We ran r²SCAN on Ca4Ir7Ge6 in #229 and found that its formation energy is -0.66 eV/atom. We ran r2SCAN+rVV10 on KLiSiB3 in R-3m and found that its volume is 16.1 Å³/atom. When Zr2Pb(10-10) in #194 is calculated with r²SCAN, the work function is 3.61 eV. We ran r²SCAN on Cs2NaGdHF5 in #107 (remark: the magnetic order is undecided) and found that its magnetic moment is 0.70 μB/atom. We ran r2SCAN+D4 on NdTe3 in P21/m and found that its volume is 34.9 Å³/atom. In the lab, NdTe3 (Ama2) shows a volume of 30.64 Å³/atom (diffraction). We ran an estimate of Ce³⁺'s light (r2SCAN+U ΔSCF and a learned potential's force constants, scaled to measurement) on CaHf(CN2)3 in R3c and found that its estimated energy of Ce³⁺'s 5d-4f emission is 2.92 eV. When MnAs2O6 in P-31m is calculated with r2SCAN+U, the formation energy is -1.64 eV/atom. When CaGd4Bi4O13 in #12 is calculated with r²SCAN, the density is 6.96 g/cm³, the energy above competing phases is 54 meV/atom and the cohesive energy is 5.46 eV/atom. We ran r²SCAN on NbPt3 in #139 and found that its bulk modulus is 274 GPa. We ran HSE06 on RbVN2 in Pbca and found that its calculated band gap is 1.47 eV. We ran r2SCAN+rVV10 on KLaZn2Sb2O in #129 and found that its shear modulus is 20 GPa and its Young's modulus is 51 GPa. We ran r²SCAN on PdHf4Zr3O16 in #1 and found that its bulk modulus is 220 GPa.